At the PBEsol level, lithium hydride (Fm-3m) shows a volume of 7.8 Å³/atom. In experiments on it, the volume is 8.45 Å³/atom (diffraction).